{"compound": "TaTi5C2", "space_group": "Pm", "method": "DFT-PBEsol", "⟨d⟩ from the Ta site to its 2 NNs [Å]": 2.152}
{"compound": "magnesium metavanadate (MgV2O6)", "space_group": "P-31m", "method": "DFT-r2SCAN", "ρ_calc [g/cc]": 4.060, "mean NN distance [Å]": 1.892, "unit-cell parameter a [Å]": 4.838, "lattice parameter c [Å]": 4.483, "⟨d⟩ from the Mg site to its 6 NNs [Å]": 2.111}
{"compound": "cobalt distannide (CoSn2)", "space_group": "Fddd", "method": "DFT-r2SCAN", "remark": "doubtful: it includes the strain energy of another functional's geometry", "ΔE_f [eV/atom]": 0.13}
{"compound": "SrCu2SbF8", "space_group": "P-1", "method": "DFT-r2SCAN", "atomic volume [Å^3/atom]": 14.0}
{"compound": "La3ScSb5", "space_group": "P6_3/mcm", "method": "DFT-r2SCAN", "remark": "doubtful: the k-mesh, or the interpolation on it, may be too coarse", "density of states within about 0.4 eV of the Fermi energy [states/eV per atom]": 0.330}
{"compound": "LiHfRhPb", "space_group": "F-43m", "method": "DFT-HSE06", "bulk modulus B [GPa]": 133}
{"compound": "CsCoS2", "space_group": "R3m", "method": "MVS", "calculated minimum vertical band gap [eV]": 1.115}
{"compound": "VMoB2", "space_group": "Amm2", "method": "DFT (LDA)", "remark": "doubtful: it includes the strain energy of another functional's geometry", "ΔE_f [eV/atom]": -0.73}
{"compound": "Mn2AlIn", "space_group": "P4/mmm", "method": "PET-OMat-S (machine-learned potential)", "elastic constant C11 [GPa]": 167.2, "elastic constant C12 [GPa]": 7.48, "elastic constant C13 [GPa]": 84.64, "elastic constant C33 [GPa]": 115.6, "elastic constant C44 [GPa]": 69.82}
{"compound": "K2HfPoO6", "space_group": "Fm-3m", "method": "AM05", "longitudinal sound velocity v_l (polycrystalline) [km s⁻¹]": 6.126, "isotropic aggregate V_S [km s⁻¹]": 3.848, "Debye characteristic temperature from elastic data [K]": 521.2}
{"compound": "MnMgGe", "space_group": "I4mm", "method": "SCAN+rVV10", "atomic volume [Å^3/atom]": 16.3, "observed": "MnMgGe (P4/nmm): volume = 17.21 Å³/atom (diffraction)"}
{"compound": "InB2N2P", "space_group": "P3m1", "method": "DFT-HSE06", "density of states within about 0.4 eV of the Fermi energy [states/eV per atom]": 0.029}
{"compound": "Sr2Cu3O5", "space_group": "Cmmm", "system": "-1.6% uniaxial strain along [100]", "method": "DFT-HSE06", "atomic volume [Å^3/atom]": 13.3}
{"compound": "Rb2GeSe2O8", "space_group": "R-3m", "method": "revTPSS", "ΔE_f [eV/atom]": -1.06}
{"compound": "CrV3P4", "space_group": "Pm", "system": "-1% biaxial strain in the (001) plane", "method": "DFT-r2SCAN", "unit-cell parameter a [Å]": 5.382, "lattice constant b [Å]": 3.123, "lattice parameter c [Å]": 6.100, "ρ_calc [g/cc]": 5.325, "mean NN distance [Å]": 2.317, "distance from phosphorus to the closest atom in its first coordination shell [Å]": 2.296}
{"compound": "RbMg4As3", "space_group": "P4/mmm", "system": "on the lattice of RbMg4Sb3", "method": "DD-RSH-CAM", "calculated minimum vertical band gap [eV]": 1.896}
{"compound": "Sr2FeTaO6", "space_group": "P4/mmm", "method": "TPSS", "remark": "doubtful: it includes the strain energy of another functional's geometry", "ΔE_f [eV/atom]": -2.63}
{"compound": "In3Ga5As8", "space_group": "R3m", "system": "at 1 GPa", "method": "DFT-r2SCAN", "atomic volume [Å^3/atom]": 24.5}
{"compound": "IrPtPdSi3", "space_group": "P4mm", "system": "at 20 GPa", "method": "DFT-PBEsol", "atomic volume [Å^3/atom]": 12.7}
{"compound": "Ta8Co", "space_group": "I4/mmm", "method": "DFT-HSE06", "calculated band gap [eV]": 0.00}
{"compound": "C4H5NO4S", "space_group": "P-1", "method": "HSE06+D3", "atomic volume [Å^3/atom]": 10.1, "observed": "volume = 10.29 Å³/atom (150 K, diffraction)"}
{"compound": "CoAg4Cu3", "space_group": "P3m1", "system": "-0.75% biaxial strain in the (10-10) plane", "method": "DFT (LDA)", "net magnetization [Bohr magnetons per atom]": 0.21}
{"compound": "LaYSbAs", "space_group": "R3m", "method": "MS0", "density of states within about 0.2 eV of the Fermi energy [states/eV per atom]": 0.117}
{"compound": "Mg2AgGaTe3Se", "space_group": "Cm", "method": "DFT (LDA)", "calculated minimum vertical band gap [eV]": 1.068}
{"compound": "C6H2F4O2", "space_group": "P2_1/c", "system": "at 1 GPa", "method": "r2SCAN+rVV10", "m_e* [m_0]": 0.59}
{"compound": "CdHg3S4", "space_group": "P-43m", "method": "HISS", "m_e* [m_0]": 0.11}
{"compound": "MnRh2Ga", "space_group": "Fm-3m", "method": "MACE-MPA-0 (machine-learned potential)", "bulk modulus B [GPa]": 192}
{"compound": "TaPt2Se3Te3", "space_group": "Cm", "system": "at 4 GPa", "method": "HSE06+D3(BJ)", "calculated band gap [eV]": 0.00}
{"compound": "C28H30O2S2", "space_group": "P-1", "system": "at 2 GPa", "method": "MS0", "calculated minimum vertical band gap [eV]": 0.800}
{"compound": "WSSe", "system": "sheet", "method": "DFT-PBEsol", "hole effective mass (harmonic mean over directions) [m_0]": 0.459, "average in-plane Young's modulus of the sheet [N/m]": 137.0}
{"compound": "Pd7Sn3", "space_group": "C2/m", "system": "+3% biaxial strain in the (001) plane, other dimensions held", "method": "DFT-HSE06", "calculated band gap [eV]": 0.00}
{"compound": "BaSrAgAs", "space_group": "F-43m", "method": "PET-MAD-S 1.6 (machine-learned potential)", "longitudinal sound velocity v_l (polycrystalline) [km s⁻¹]": 3.356, "isotropic aggregate V_S [km s⁻¹]": 1.851, "Debye characteristic temperature from elastic data [K]": 196.3}